Simulation summary

HSE06 predicts that 2H-AlP(10-10) surface (13.5 Å slab) has an ionization energy of 6.16 eV.
PBEsol predicts that HgZnTe2(11-20) surface (R3m, #160) (6.7 Å slab) has an ionization energy of 5.08 eV.
PBEsol+D3(BJ) gives the (110) surface of zinc-blende GaAs (F-43m) (6.0 Å film) an ionization energy of 5.02 eV. As measured, it has an ionisation energy of 5.56 eV (single crystal, (110) face, cleaved surface, photoelectric yield).
r²SCAN+D4 gives the (110) surface of ZnTe (F-43m) (6.6 Å film) an ionization energy of 5.43 eV. As measured, it has an ionisation energy of 5.76 eV ((110) face).
HSE06@PBE predicts that a 2D sheet of Sn4SSe2Te (Pm, #6) (1 monolayer) (remark: doubtful) has an ionization energy of 4.63 eV.
PBEsol gives WZ InP(11-20) surface (14.7 Å slab) an ionization energy of 5.23 eV. As measured, InP (F-43m) has an ionisation energy of 5.7 eV (sum of gap and electron affinity).
PBEsol predicts that the (11-20) surface of InGaAsSb (P3m1) (8.6 Å film) has an ionization energy of 4.91 eV.
HSE06@PBE predicts that Sn2Ge2SeTe3(010) surface (Cm, #8) (4.3 Å slab) has an ionization energy of 4.91 eV.
PBE gives Sb2SeTe2(010) surface (C2/m, #12) (4.2 Å slab) an ionization energy of 4.51 eV.
AM05 predicts that MgZnSe2(10-10) surface (P63mc, #186) (7.2 Å slab) has an ionization energy of 5.99 eV.
HSE06 predicts that a Te_S center in a sheet of Hf3Se5S (1/4 substitution) has an ionization energy of 6.13 eV.
PBE gives orthorhombic CaCl2(010) surface (Pnnm, #58) (13.0 Å slab) an ionization energy of 7.86 eV.
PBE predicts that the (11-20) surface of GaAlO3 (R-3) (7.3 Å film) has an ionization energy of 6.98 eV.
PW91 gives GaAlP2(11-20) surface (R3m, #160) (11.6 Å slab) an ionization energy of 5.58 eV.
HSEsol predicts that γ-CsPbI3(010) surface (9.8 Å slab) has an ionization energy of 6.41 eV. Measurements on CsPbI3 (orthorhombic perovskite, Pnma) find an ionisation energy of 6.25 eV (film, UPS with fitted band onset).
PBEsol gives CuPt-ordered Ga2AsSb(11-20) surface (4.2 Å slab) an ionization energy of 5.06 eV.